MACE-MPA-0 (machine-learned potential) run on Sr₄Hf₃O₁₀ (I4/mmm, #139) finished: V/N = 15 Å³ per atom
PET-OMat-S (machine-learned potential) run on Cu₅Sn (R32, #155) finished: V/N = 14 Å³ per atom
r²SCAN run on GeSc₂S₄ (Fmmm, #69) finished: V/N = 20 Å³ per atom
PBEsol run on pyrochlore Lu2V2O7 (Fd-3m), at 6 GPa finished: V/N = 11 Å³ per atom
PBEsol run on Ta₂Re₂S₆TeSe (Cm, #8) (remark: doubtful: it relaxed to a cell whose proportions differ from the given one's by over 8%) finished: V/N = 20 Å³ per atom
r2SCAN+rVV10 run on HfHgS₂ (R3̄m, #166) finished: V/N = 24 Å³ per atom
r2SCAN+D3(BJ) run on C₆F₄S₄ (P2₁/c, #14) finished: V/N = 15 Å³ per atom
r2SCAN+rVV10 run on TlPtF₃ (Pm3̄m, #221) finished: V/N = 16 Å³ per atom
r²SCAN run on ErZnSn (P6₃/mmc, #194) finished: V/N = 22 Å³ per atom
LDA run on CsCl-type MnPd, +2.4% biaxial strain in the (001) plane (remark: not the ground state) finished: V/N = 14 Å³ per atom [lab value: unstrained MnPd (Pm-3m): volume 15.63 Å³/atom (diffraction)]
r²SCAN run on Pt₅LiAg₂ (I4/mmm, #139), +3% biaxial strain in the (001) plane finished: V/N = 16 Å³ per atom
SevenNet-0 (machine-learned potential) run on CsRbVF₂Br₄ (I4̄m2, #119) finished: V/N = 33 Å³ per atom
HSE06 run on CsK₂AsO₄ (I4̄2m, #121), -0.5% uniaxial strain along [110] finished: V/N = 21 Å³ per atom
r²SCAN run on Pb₃MgSe₄ (R3̄m, #166) finished: V/N = 27 Å³ per atom
PBEsol run on CaCrRh₂ (P4/mmm, #123), at 9 GPa finished: V/N = 15 Å³ per atom
PBEsol run on Pt2AsN3 (P21) finished: V/N = 12 Å³ per atom
PET-OMat-S (machine-learned potential) run on V2WRe2 (R-3m) finished: V/N = 15 Å³ per atom
PBEsol run on Sc2IrCoGa4 (Amm2), +2% biaxial strain in the (001) plane finished: V/N = 16 Å³ per atom
r²SCAN run on TiAu2Al (P4/mmm) finished: V/N = 16 Å³ per atom
r2SCAN+D3(BJ) run on Nb₂Re₂S₅Te₃ (P3m1, #156), -1% biaxial strain in the (0001) plane finished: V/N = 20 Å³ per atom
r2SCAN+rVV10 run on W₂SnTe₄Se₂ (P3m1, #156) finished: V/N = 27 Å³ per atom
MACE-MPA-0 (machine-learned potential) run on Na₃AlF₆ (I4/mmm, #139), at 5 GPa finished: V/N = 13 Å³ per atom [lab value: Na3AlF6 (P21/c) at ambient pressure: volume 11.72 Å³/atom (diffraction)]
HSE06 run on ordered MnSn₀.₅Ge₀.₅ (I4mm, #107), +1% biaxial strain in the (001) plane finished: V/N = 15 Å³ per atom
r²SCAN run on Cr₃GaC₂ (P6₃/mmc, #194) finished: V/N = 11 Å³ per atom
r²SCAN run on In₅GaN₂As₄ (Cm, #8), -3% biaxial strain in the (010) plane finished: V/N = 22 Å³ per atom
HSE06 run on SrMg₂Hg₂ (I4/mmm, #139), +0.8% biaxial strain in the (100) plane finished: V/N = 27 Å³ per atom
HSE06 run on Cr₃Au₅ (Cmmm, #65), at 6 GPa (remark: not the ground state) finished: V/N = 17 Å³ per atom
rev-vdW-DF2 run on FeS₆F₂ (P1̄, #2), spins alternating (001) planes finished: V/N = 19 Å³ per atom
r²SCAN run on Fe₂TeS₆ (P4₂/mnm, #136), at 20 GPa finished: V/N = 16 Å³ per atom
EAM (force field) run on Ti₅Al (Cmmm, #65), -0.8% biaxial strain in the (001) plane finished: V/N = 17 Å³ per atom
rev-vdW-DF2 run on A7 P (R3̄m, #166), +1% uniaxial strain along [1-100] finished: V/N = 16 Å³ per atom [lab value: unstrained P (Cmce): volume 19.03 Å³/atom (293 K, diffraction)]
WC run on La₂PdZnO₆ (R3̄, #148) finished: V/N = 12 Å³ per atom